Calculated properties

When cubic SrCl₂ (+2.4% (111) biaxial strain, out-of-plane dimension fixed) is calculated with hybrid DFT (HSE06), the calculated minimum vertical band gap is 6.619 eV. Experimentally, unstrained SrCl2 (Fm-3m) has a band gap of 7.5 eV (Cl K and L2).
We ran DFT (PBEsol) on In3GaSeS3 [Pm] (-2% biaxial strain in the (001) plane) (remark: doubtful: it relaxed to a cell whose proportions differ from the given one's by over 8%) and found that its lowest zone-centre optic mode frequency (negative when imaginary) is 43.20 1/cm.
When B2BrI5 [Pm] is calculated with r2SCAN+D3(BJ), the mean atomic volume is 38.1 Å³ per atom.
When IrPdGe₄ [P4/mmm, No. 123] is calculated with LDA (VWN), the average DOS within approximately ±0.2 eV of the Fermi level is 0.317 states/eV per atom.